First-principles data

[LAK] tantalum ruthenium nitride Ta₄Ru₂N₃ [C2/m], +1.5% biaxial strain in (001), no Poisson relaxation: density of states within about 0.2 eV of the Fermi level = 0.538 states/eV per atom
[DFT-PBEsol] Ag2PdAl [P3m1], at 2.5 GPa: volume = 15.5 Å³/atom
[DFT-r2SCAN] scandium indium gallium oxide ScIn₂GaO₆ [P6̄m2]: bulk modulus = 183 GPa
[DFT-PBE] Ge₂ZrSiO₆ [Pmm2]: calculated smallest direct gap = 2.311 eV
[MACE-MPA-0 (machine-learned potential)] Cd₂AsCl [R3m], external pressure of 2 GPa: volume = 29.3 Å³/atom
[LDA+U] cerium nickel zirconium oxide Ce₂NiZrO₆ [Fm3̄m] (remark: doubtful): volume = 12.3 Å³/atom
[PET-OMat-S (machine-learned potential)] Mg2Ag3In3 [P-6m2] (remark: without LO-TO splitting): highest zone-center phonon frequency = 232 cm-1
[DFT-HSE06] lead titanium oxide PbTiO₄ [Cmmm], (001) in-plane biaxial strain of -1.2%: calculated band gap = 2.54 eV
[DFT-PBE] Ru₂GeSi [P2₁]: volume = 14.0 Å³/atom
[SevenNet-l3i5+D3(BJ) (machine-learned potential)] indium gallium nitride InGaN₂ [P3m1]: elastic constant C44 = 54.02 GPa, Poisson's ratio (Hill average) = 0.310, Vickers hardness (empirical estimate) = 9.599 GPa, longitudinal speed of sound in a polycrystal = 5.961 km/s, transverse speed of sound in a polycrystal = 3.129 km/s, elastic Debye temperature = 436.6 K
[GW (G0W0@PBE)] indium aluminum antimonide InAlSb₂ [P3m1]: calculated smallest direct gap = 0.729 eV
[DFT-r2SCAN] Na2MgPb [P63/mmc]: volume = 28.3 Å³/atom; vs experiment: volume = 28.75 Å³/atom (293 K, diffraction)
[PET-OMAD-S (machine-learned potential)] Ti₂Mo₃Ni intermetallic [P3m1], external pressure of 5 GPa: volume = 14.5 Å³/atom
[PET-MAD-S 1.6+D3(BJ) (machine-learned potential)] Ga₄Te₃Se [P3̄m1], P3̄m1 ordered phase, 17% dissimilar pairs: formation energy = -0.48 eV/atom
[r²SCAN+rVV10] Ga₄N₃Sb [P3m1], external pressure of 1 GPa: change in volume = -1.384 %
[MACE-MPA-0 (machine-learned potential)] barium cadmium aluminum silicide BaCdAlSi₂ [P3m1]: elastic constant C44 = 19.70 GPa